Calculated properties

Compound & Space group & Case & Functional & Remark & Result & measured \\
\hline
SrFe2As2 & I4/mmm & - & rVV10 & in its own antiferromagnetic order & magnetic moment per atom 0.00 μB/atom & - \\
EuIrGe3 & I4mm, No. 107 & - & B3LYP & - & spin magnetic moment of Eu 6.89 μB & - \\
lithium hydride & Fm-3m, No. 225 & - & PET-OMat, Reuss's bound at 300 K, on a structure that the potential relaxed and DFT didn't & - & K0 28 GPa & bulk modulus = 33.1 GPa (0 K, adiabatic, 7Li isotope) \\
C15 YIr2 & Fd-3m, No. 227 & - & r2SCAN+rVV10 & - & atomization energy per atom 7.36 eV atom⁻¹ & - \\
rock-salt BaSe & Fm-3m & on the r2SCAN+rVV10 structure & AFQMC & in a supercell of 8 atoms, carried to the infinite crystal by the RPA & volume per atom 35.9 Å³ per atom & volume = 35.94 Å³/atom (diffraction) \\
YbAgGe & P-62m, No. 189 & - & PBE0 & - & formation energy per atom -0.40 eV atom⁻¹ & - \\
cubic Cs2KMnF6 & - & - & vdW-DF3-opt2 & - & unit-cell parameter a 9.004 Å & a = 9.067 Å (single crystal, single-crystal X-ray diffraction) \\
RuSe2 & Pa-3 & - & B3LYP & - & computed band-gap energy 1.99 eV & optical gap = 1.0 eV (300 K, direct) \\
chalcopyrite CuInS2 & I-42d & - & r²SCAN & - & formation energy per atom -0.64 eV atom⁻¹ & formation enthalpy = -222 kJ/mol (give or take 0.034, from 902 to 1,110 K, by Knudsen-cell mass spectrometry) \\
mercurous fluoride & I4/mmm, No. 139 & - & BLYP & - & formation energy per atom -1.11 eV atom⁻¹ & formation enthalpy = -1.276 eV/atom (298 K) \\
AuBe5-type ZrNi5 & F-43m, No. 216 & - & LDA & - & formation energy per atom -0.35 eV atom⁻¹ & formation enthalpy = -210 kJ/mol \\
diiron arsenide & P4/nmm, No. 129 & - & B3LYP & - & volume per atom 15.2 Å³ per atom & volume = 13.10 Å³/atom (diffraction) \\
CeRu2Si2 & I4/mmm, No. 139 & - & LDA & - & volume per atom 16.3 Å³ per atom & volume = 17.15 Å³/atom (diffraction) \\
scheelite-type lead tungstate & I41/a, No. 88 & - & revPBE & - & K0 57 GPa & bulk modulus = 67 GPa \\
CsSmCdSe3 & Cmcm, No. 63 & - & PBE0 & 4f levels left out & computed band-gap energy 3.66 eV & band gap = 2.45 eV (single crystal, (001) face) \\
RbPb2Cl5 & P21/c, No. 14 & - & MS2 & - & formation energy per atom -1.44 eV atom⁻¹ & - \\
monoclinic GeP & C2/m & on the r2SCAN+rVV10 structure & HSE06 & - & computed band-gap energy 1.13 eV & band gap = 0.9 eV \\
Co3Sn2S2 & R-3m & - & PBEsol & - & formation energy per atom -0.44 eV atom⁻¹ & - \\
orthorhombic potassium sulfate & - & - & rev-vdW-DF2 & - & formation energy per atom -1.98 eV atom⁻¹ & formation enthalpy = -342.66 kcal/mol, or -2.1227 eV/atom (II, 298 K) \\
europium iron garnet & Ia-3d, No. 230 & - & PBE+U & - & unit-cell parameter a 12.632 Å & a = 12.52 Å (garnet, 298 K) \\
orthorhombic beryllium silicon nitride & - & - & PBEsol, at 300 K with vibrations, on the crystal relaxed again in that & - & volume per atom 8.4 Å³ per atom & volume = 8.36 Å³/atom (diffraction) \\
MAX-phase Ti2GaN & - & - & LDA & - & aggregate shear modulus 122 GPa; polycrystalline Young's modulus E 300 GPa; isotropic Poisson's ratio 0.227; C11 339 GPa; C12 96.0 GPa; C13 116 GPa & - \\
zinc phosphorus trisulfide & C2/m, No. 12 & on the r2SCAN+rVV10 structure & QSGW & - & computed band-gap energy 3.98 eV & optical gap = 3.3 eV (taking the gap as direct, at room temperature, from a Tauc plot of absorption, on a single crystal) \\
chalcopyrite cadmium silicon phosphide & - & - & r2SCAN+D4 & - & unit-cell parameter a 5.675 Å; c-axis lattice parameter 10.440 Å & a = 5.678 Å \\